Calculated properties

PET-OMAD-S (machine-learned potential) predicts that Ga4AlBN6 (R3) has a volume of 10.2 Å³/atom.
LDA gives Nb$_{8}$CuAg$_{3}$ (I4mm) (remark: doubtful: it includes the strain energy of another functional's geometry) an energy of mixing from Nb2Cu and Nb2Ag in the P4/nmm structure of 11.73 meV/atom.
HSE06 gives α-Ta (+2.4% [111] uniaxial strain) a volume of 18.3 Å³/atom. Experiment gives unstrained Ta (Im-3m) a volume of 18.06 Å³/atom (diffraction).
r2SCAN+rVV10 gives Sc$_{2}$InS (R$\bar{3}$m) a formation energy of -1.39 eV/atom.
r2SCAN predicts that AuCu4 (I4/m) (remark: without LO-TO splitting) has a highest zone-center phonon of 209 cm-1.
r2SCAN gives Cd5SSe3Te (R3m) a lowest optical phonon at the zone centre (negative if imaginary) of 22.01 cm⁻¹.
PBEsol+D3 gives elpasolite Rb$_{2}$NaInF$_{6}$ a formation energy of -3.05 eV/atom.
PBEsol predicts that MgNiP (P$\bar{6}$m2) has a bulk modulus of 106 GPa.